HSE06 hybrid DFT gives Br2Zn in R-3m, rhombohedral a calculated least direct gap of 4.62 eV.
HSE06 hybrid DFT gives In4SnS4 in Pa-3 a calculated least direct gap of 2.19 eV.
HSE06 hybrid DFT gives RbK2Au3P2 in R-3m a calculated least direct gap of 1.74 eV.
HSE06 hybrid DFT predicts that Li11Ta3O9F4 in Cm has a calculated least direct gap of 2.88 eV.
HSE06 hybrid DFT gives chalcopyrite CuGaSe2 a calculated least direct gap of 1.36 eV, a density of 5.46 g/cm³ and an energy above competing phases of -92 meV/atom. In the lab, it shows a band gap of 1.68 eV (chalcopyrite, 300 K) and a density of 5.56 g/cm³ (chalcopyrite).
r²SCAN+rVV10 gives BeThN2 in Cmc21 a calculated least direct gap of 1.62 eV.
HSE06 hybrid DFT gives double perovskite Ba2InNbO6 a calculated least direct gap of 5.17 eV.
HSE06 hybrid DFT gives AsCuMgSe4 in I-4, tetragonal a calculated least direct gap of 1.42 eV.
HSE06 hybrid DFT gives gamma-O2Te a calculated least direct gap of 4.57 eV, a density of 5.37 g/cm³ and an energy above competing phases of 6 meV/atom. In the lab, O2Te (alpha-O2Te (paratellurite), P41212) shows a smallest direct gap of 3.79 eV (powder, diffuse reflectance spectroscopy). In the lab, O2Te (paratellurite, P41212) shows a density of 6 g/cm³ (293 K).
r2SCAN meta-GGA predicts that Br2F2NaSb in P-1, triclinic has a calculated least direct gap of 3.58 eV.
HSE06 hybrid DFT predicts that O6Sn2Th in P-31m, trigonal has a calculated least direct gap of 5.19 eV.
HSE06 hybrid DFT predicts that orthorhombic ZnGeN2 in Pna21 has a calculated least direct gap of 3.30 eV. In experiments on it, the band gap is 3.3 eV (orthorhombic, direct).
HSE06 hybrid DFT predicts that half-Heusler BiRhZr has a calculated least direct gap of 1.81 eV.
HSE06 hybrid DFT predicts that AuRb in Fm-3m, cubic has a calculated least direct gap of 2.56 eV.
HSE06 hybrid DFT predicts that LiO4VZn in Ima2, orthorhombic has a calculated least direct gap of 3.68 eV.
r2SCAN meta-GGA gives BeO4W in F-43m, cubic a calculated least direct gap of 5.49 eV.
HSE06 hybrid DFT gives CsB(OH)4·2H2O in Cc, monoclinic a calculated least direct gap of 7.00 eV.
HSE06+D3 gives Ge2LiP3 in Imm2, orthorhombic a calculated least direct gap of 1.06 eV and a density of 3.50 g/cm³.
HSE06 hybrid DFT gives C2O6PbSr in R3m, rhombohedral a calculated least direct gap of 4.94 eV and a calculated band gap with spin-orbit coupling of 4.43 eV.
HSE06 hybrid DFT predicts that BeCLi2 in P3m1, trigonal has a calculated least direct gap of 1.11 eV.
HSE06 hybrid DFT gives Cd2SiO4 in I-4 a calculated least direct gap of 3.79 eV, a density of 4.89 g/cm³ and an energy above competing phases of 86 meV/atom.
HSE06 hybrid DFT gives K2LiCoCl6 in P-3m1 a calculated least direct gap of 3.54 eV.
r2SCAN meta-GGA predicts that BeSnF4 in C2221 has a calculated least direct gap of 5.17 eV.
HSE06 hybrid DFT predicts that Li2LaSiN3 in C2/m has a calculated least direct gap of 2.62 eV.